Computed values

Crystal, Space group, Case, Method, Remark, Result, experiment
rhombohedral perovskite KNbO₃, -, -, DFT (r2SCAN), without LO-TO splitting, top zone-centre optical mode 592 cm⁻¹, highest zone-centre phonon 600 cm⁻¹ (A1(TO) frequency)
Ga₂Ge₂Te₅, No. 164, -, DFT-LDA, -, volume 25.8 Å³/atom, -
ORbTl, No. 129, -, PBEsol+D3(BJ), doubtful, effective mass of electrons 0.66 m_0, -
Ge₃Se₄Sn, No. 12, "biaxial ε∥ = +1%, (001) plane", PET-OMat-S (machine-learned potential), -, volume 24.4 Å³/atom, -
CuGa₅Se₈, No. 216, -, TPSS, -, average DOS within approximately ±0.4 eV of the Fermi level 0.235 states/eV per atom, -
In4NPAs2, Cm, +1% biaxial strain in the (001) plane, DFT (PBE), -, energy relative to the unstrained structure 1.429 meV/atom; direction-averaged in-plane stress σip (positive for tension) 0.916 GPa, -
AlInO₃, No. 194, 3 GPa, PW91, -, computed bandgap energy 2.49 eV, -
Mg₃O₅Zn₂, No. 139, 20 GPa, r2SCAN+rVV10, -, direction-averaged hole mass mh (harmonic mean) 0.825 m_0, -
AlLa₃O₉Ti₂, No. 164, -, SCAN, -, average DOS within approximately ±0.4 eV of the Fermi level 0.281 states/eV per atom; spin polarization ratio near the Fermi energy 56.85 %; maximum atom-resolved spin moment 0.704 μB, -
CaO₆Sc₂Zr, No. 14, -, BLYP, -, computed bandgap energy 3.32 eV, -
AuGaSSe, No. 8, -, rSCAN, doubtful, average DOS within approximately ±0.2 eV of the Fermi level 0.092 states/eV per atom, -
HfSi₈Ti₃, No. 38, shear strain of +4.5% between the [100] and [010] directions, DFT (r2SCAN), -, avg. NN distance rNN 2.462 Å; distance from titanium to the closest atom in its first coordination shell 2.528 Å; longest Ti–X distance (X = first-shell neighbor) 2.936 Å, -
Te₅Zn, No. 53, -, PET-OMAD-S (machine-learned potential), -, formation enthalpy 0.10 eV atom⁻¹, -
LuY, No. 187, -, DFT (PBE), -, average DOS within approximately ±0.2 eV of the Fermi level 1.690 states/eV per atom; Fermi-surface average of vF 3.103 10⁵ m/s, -
InO₆Sc₃, No. 146, "biaxial ε∥ = -2%, (0001) plane", DFT (PBE), -, volume 12.0 Å³/atom, -
C15 NaPt2, Fd-3m, -, AM05, -, volume 17.4 Å³/atom, volume 17.45 Å³/atom (diffraction)